formula; space group; case; method; remark; result; experiment
GeSi3C3Sn; P1, no. 1; -; r²SCAN+SOC; -; DOS within ~0.4 eV of E_F 0.118 states/eV per atom; -
Sr2SnO4; Cmce; -; optB86b-vdW; -; "calculated maximum gap around the Fermi energy 3.035 eV; calculated HOMO-LUMO energy gap ΔE_HL 3.035 eV"; optical gap = 4.6 eV (roughly, at an unstated temperature, by optical absorption)
SrAg6Zn6; C2/m, no. 12; Au-on-Zn substitution (site 1 of 2), 1 in 12; MACE-MPA-0 (machine-learned potential); -; ΔE_sub -0.45 eV; -
SrTeF6; C2/m, no. 12; -; SevenNet-0 (machine-learned potential); -; volume per atom 21.3 A^3/atom; -
HfZr3Bi4; Pmmn; Sn substituting for Bi (site 1 of 3), 1 in 16; PBEsol; -; ΔE_sub 0.00 eV; -
HfZrTiN3; P-6m2, no. 187; -; HSE06; -; DOS within ~0.4 eV of E_F 0.210 states/eV per atom; -
Sn2Si6C5Ge3; Pm, no. 6; neutral vacancy on the Ge sublattice (site 3 of 3), 32-atom cell, from the pure elements; HSE06; doubtful: it includes the strain energy of another functional's geometry; energy of formation 1.01 eV; -
Sr2MgV2O8; R-3m, no. 166; -; PBEsol; -; "mean electronic dielectric constant ε_∞ 3.984; n_∞ (orientational average) 1.996; birefringence (n_e − n_o) 0.017"; -
MgBe2P2 (11-20) surface; P-3m1, no. 164; 12.7 Å film; HSEsol; -; electron affinity χ 3.70 eV; -
RbGaF3; P-1, no. 2; -; HSEsol; doubtful; effective mass of electrons 1.02 m_0; -
CrBr2 (001) surface; P42/mnm, no. 136; 3.7 Å film; r²SCAN+rVV10; -; γ_surf 0.32 J/m²; -
CdSnSb2; -; (110)-oriented slab, about 14 Å thick, with Bi for the outermost Sb; r2SCAN; -; ionization energy 4.56 eV; -
Zr2S3Se; Pmn21, no. 31; -; mBEEF; doubtful: it includes the strain energy of another functional's geometry; ΔE_f -1.66 eV atom⁻¹; -
CaNiGa2 (110) surface; Cmcm, no. 63; 3.7 Å film; r²SCAN+SOC; doubtful: it includes the strain energy of another functional's geometry; γ_surf 1.13 J/m²; -
CaIn2Ge2; P-3m1, no. 164; La-on-Ca substitution, 1 in 6; PBEsol; -; DOS within ~0.4 eV of E_F 0.228 states/eV per atom; -
Nb2RuAl3 (10-10) surface; P63/mmc, no. 194; 13.4 Å film; PBEsol; -; DOS within ~0.2 eV of E_F 0.663 states/eV per atom; -
MnCO3; P2/c, no. 13; -; HISS; not the ground state; "calculated maximum gap around the Fermi energy 5.983 eV; calculated HOMO-LUMO energy gap ΔE_HL 5.983 eV; maximum site-projected spin moment 4.495 μB"; MnCO3 (calcite, R-3c): ordered moment = 5 μB (for Mn)
Mg2CuInS4 (100) surface; I-42m, no. 121; 5.6 Å film; HSEsol; -; calculated direct band gap 2.391 eV; -
Mn4Al3; -; (001)-oriented slab, about 10 Å thick ({100} on the underlying cubic axes), with Ga for the outermost Al; TASK; -; "DOS within ~0.2 eV of E_F 0.422 states/eV per atom; spin polarization near the Fermi level -7.22 %; maximum site-projected spin moment 3.282 μB"; -
TaSnPtS6; P1; V substituting for Ta, 1 in 4; SOGGA; doubtful: the cells may differ in a second way, such as a distortion that only some of them made, so their differences needn't come from the stated change; DOS within ~0.4 eV of E_F 0.268 states/eV per atom; -
SnGe2 (001) surface; Cmcm, no. 63; 3.4 Å film, hydrogen-capped; PBEsol; doubtful: the gap is so narrow that the bands may be crossed or inverted; calculated direct band gap 0.057 eV; -
Cd2OSe (100) surface; Cmc21, no. 36; 9.3 Å film; LDA; doubtful: it includes the strain energy of another functional's geometry; γ_surf 0.74 J/m²; -
Rh5Al; Cmmm, no. 65; Zn-on-Al substitution, 1 in 6; r2SCAN; -; DOS within ~0.4 eV of E_F 1.102 states/eV per atom; -
V5Cr4; I4/mmm, no. 139; -; PBEsol; -; volume per atom 12.0 A^3/atom; -
Sr2Au4AlSn3; P-4m2; Eu substituting for Sr, 1 in 6; PBEsol; -; ΔE_sub -0.09 eV; -
SrGe2I6; C2/m, no. 12; -; r²SCAN+rVV10; -; effective mass of electrons 0.47 m_0; -
YGaI4; C2/m, no. 12; -; LDA; -; volume per atom 36.5 A^3/atom; -
ZnSnWO6; P-31c, no. 163; -; mTASK; -; effective mass of electrons 1.22 m_0; -
Nb3VN4; P3m1, no. 156; -; PET-OMAD-S (machine-learned potential); -; ΔE_f -0.90 eV atom⁻¹; -
NbVO5; Pnma, no. 62; Ge-on-O substitution (site 3 of 4), 1 in 20; r²SCAN+rVV10; doubtful: it includes the strain energy of another functional's geometry; ΔE_sub 5.72 eV; -
Sr2PdO4 (010) surface; Pbam, no. 55; 14.6 Å film; r2SCAN; -; electron affinity χ 3.06 eV; -
Ir3Al4; R-3m, no. 166; neutral vacancy on the Al sublattice (11-fold site), 28-atom cell; AM05; -; DOS within ~0.4 eV of E_F 0.410 states/eV per atom; -